Computed values

Formula & Space group & Functional & Remark & ΔH$_{f}$ [eV atom⁻¹] & expt. \\
\hline
α-MoO$_{3}$ & Pnma, No. 62 & GGA-PBE & it relaxed far from the starting structure & -1.91 & formation enthalpy = -180.3 kcal/mol, or -1.955 eV/atom (orthorhombic MoO3 type, 298 K) \\
LuCo$_{3}$ & R-3m, No. 166 & B3LYP & - & -0.16 & - \\
β-MnS & F-43m, No. 216 & optB88-vdW & - & -0.72 & formation enthalpy = -47.6 kcal/mol (β, sphalerite, 298 K) \\
chalcopyrite LiInTe2 & I-42d & GGA-PBEsol & - & -0.58 & - \\
Na$_{2}$ZnGe$_{2}$S$_{6}$ & Cc, No. 9 & r²SCAN & - & -0.84 & - \\
Ba$_{5}$In$_{4}$Te$_{4}$S$_{7}$ & Imm2, No. 44 & B3LYP & - & -1.55 & - \\
orthorhombic Sb2Se3 & Pnma & r2SCAN, corrected for spin-orbit coupling & - & -0.28 & formation enthalpy = -30.5 kcal/mol, or -0.265 eV/atom (298 K, high-temperature calorimetry) \\
L21 Co$_{2}$TiGa & - & B3LYP & - & -0.49 & formation enthalpy = -217 kJ/mol, or -0.562 eV per atom (give or take 0.027, at 298 K, by direct synthesis calorimetry) \\
half-Heusler TiCoSb & - & BLYP & - & -0.58 & - \\
NiNb2O6 & Pbcn & PBE0 & - & -2.53 & - \\
Ag$_{5}$IO$_{6}$ & R-3c, No. 167 & SCAN & - & -0.27 & - \\
L21 Ru$_{2}$MnGa & - & PET-OMATPES (a learned potential that was trained on r2SCAN), at its own relaxed structure and not DFT's & - & -0.35 & - \\